DFT results

Q: What does PBE0@PBE give for CaSrHf2O6 in No. 123?
A: The computed bandgap is 6.3 eV.

Q: What does DFT-PBE give for Cu2IrGa in No. 225?
A: The density of states within about 0.2 eV of the Fermi energy is 0.450 states/eV per atom and the average electron speed at the Fermi level is 6.817 10⁵ m/s.

Task: estimate the DFT-PBEsol result for Mo9PtCoCu in No. 99.
Answer: atomic volume 14 A^3/atom

Q: What does PBE+D3(BJ) give for ordered MoS1.5Se0.5 in No. 6?
A: The ρ_calc is 5.680 g cm⁻³, the average nearest-neighbor distance is 2.417 Å, the a-axis lattice constant is 7.097 Å, the unit-cell edge length b is 3.184 Å, the c-axis length is 9.616 Å and the lattice angle β of the conventional cell is 99.10 degrees.

Q: What does RPBE+SOC give for NiFe in No. 221?
A: The net magnetization is 1.8 μB/atom.
Measurements on Fe0.5Ni0.5 (alloy, Fm-3m) find a saturation moment per atom of 1.69 μB (experimental value quoted from Swartzendruber et al.).

Task: estimate the PBE+U result for MnNiW2O8 in No. 12.
Answer: maximum site-projected spin moment 4.610 μB

Q: What does DFT-PBEsol give for hcp Os (+1% [11-20] uniaxial strain)?
A: The atomic volume is 14 A^3/atom.
In the lab, unstrained Os (P63/mmc) shows a volume of 13.99 Å³/atom (diffraction).

Q: What does DFT-r2SCAN give for NbVN2 in P-6 (-3% biaxial strain in the (0001) plane)?
A: The density of states within about 0.4 eV of the Fermi energy is 0.114 states/eV per atom, the total energy per atom referenced to zero strain is 46.06 meV per atom and the average of the two in-plane principal stresses (tension taken as positive) is -26.43 GPa.

Task: estimate the r²SCAN+SOC result for ordered Sn0.5Ge0.25Si0.25 in No. 115 (at 6 gigapascals).
Answer: computed bandgap 0.3 eV

Q: What does DFT (LDA) give for ordered Cd0.5Zn0.5O in No. 99 (same cell size and shape as SnZnO2)?
A: The density of states within about 0.2 eV of the Fermi energy is 0.197 states/eV per atom and the average electron speed at the Fermi level is 4.858 10⁵ m/s.

Task: estimate the AM05 result for Al (at 3 gigapascals).
Answer: density of states within about 0.2 eV of the Fermi energy 0.369 states/eV per atom and average electron speed at the Fermi level 14.72 10⁵ m/s

Task: estimate the DFT-PBEsol result for ScTiO3 in No. 221 (at 4 gigapascals).
Answer: atomic volume 11 A^3/atom

Task: estimate the DFT (LDA) result for SiSn in P63mc.
Answer: heat of formation 0.2 eV/atom

Task: estimate the DFT-PBEsol result for InCuO in No. 67 (remark: doubtful: it relaxed to a cell whose proportions differ from the given one's by over 8%; without LO-TO splitting).
Answer: highest phonon wavenumber at q = 0 (without LO–TO splitting) 611 1/cm

Task: estimate the DFT-PBE result for MoSeTe in No. 160.
Answer: computed direct band gap 1.308 eV

Q: What does DFT-r2SCAN give for TaCrC2 in No. 123?
A: The net magnetization is 0.6 μB/atom.